cubic double perovskite Sr2ZnWO6: theory against experiment

Volume
- calculated, r²SCAN: 12.62 Å³/atom
- calculated, LDA: 12.14 Å³/atom
- calculated, PET-OMAD-S+D3(BJ) (machine-learned potential): 12.2 Å³/atom
- calculated, PET-OMat-S (machine-learned potential): 13.12 Å³/atom
- calculated, MACE-MPA-0 (machine-learned potential): 13.1 Å³/atom
- calculated, PET-OMat-S+D3(BJ) (machine-learned potential): 12.86 Å³/atom
- calculated, AM05: 12.57 Å³/atom
- calculated, rev-vdW-DF2: 12.74 Å³/atom
- calculated, GGA-PBE: 13 Å³/atom
- calculated, r²SCAN+rVV10: 12.48 Å³/atom
- calculated, GGA-PBEsol: 12.46 Å³/atom
- expt.: 12.59 Å³/atom (diffraction)

Lattice constant a
- calculated, r²SCAN: 7.963 Å
- calculated, GGA-PBE: 8.042 Å
- calculated, GGA-PBEsol: 7.937 Å
- expt.: 7.956 Å (diffraction)